First-principles data

compound & space group & case & method & remark & result & experiment \\
\hline
VCr7 & Pm-3 & - & SevenNet-0 (machine-learned potential) & - & B0 238 GPa & - \\
Cs3PS3 & R3m & uniaxial strain ε = -1.5% along [1-100] & r2SCAN meta-GGA & - & calculated Eg^dir 2.852 eV & - \\
Au2Pd2SnSb & I4mm & - & SevenNet-l3i5 (machine-learned potential) & - & C44 17.36 GPa; ν (Hill average) 0.410; longitudinal wave velocity of the polycrystalline aggregate 3.214 km s⁻¹; vt (polycrystal) 1.256 km s⁻¹; Debye temperature (elastic) 155.8 K & - \\
alpha-MgSO4 & - & 5 GPa & r2SCAN meta-GGA & - & B0 104 GPa & MgSO4 (Cmcm): bulk modulus 64.11 GPa (neutron powder diffraction to 6.4 GPa at room temperature) \\
BaSnF6 & Cmme & - & r2SCAN meta-GGA & without LO-TO splitting & highest Γ-point phonon frequency 550 cm⁻¹ & - \\
Ba3Sc4O9 & R-3 & - & SOGGA & doubtful: the cell's symmetry or starting geometry may have kept it from a lower structure & hole conductivity effective mass (directional harmonic mean) 1.206 mₑ & - \\
delafossite CuGaO2 & R-3m & biaxially strained by +1% in the (10-10) plane & DFT-LDA & without LO-TO splitting & highest Γ-point phonon frequency 711 cm⁻¹ & unstrained CuGaO2 (rhombohedral delafossite, R-3m): highest zone-centre phonon 729 cm⁻¹ (Raman spectroscopy) \\
Zr3TiPd2 & Amm2 & - & LAK & - & density of electronic states g(E) within roughly 0.4 eV on either side of the Fermi level 0.677 states/eV per atom & - \\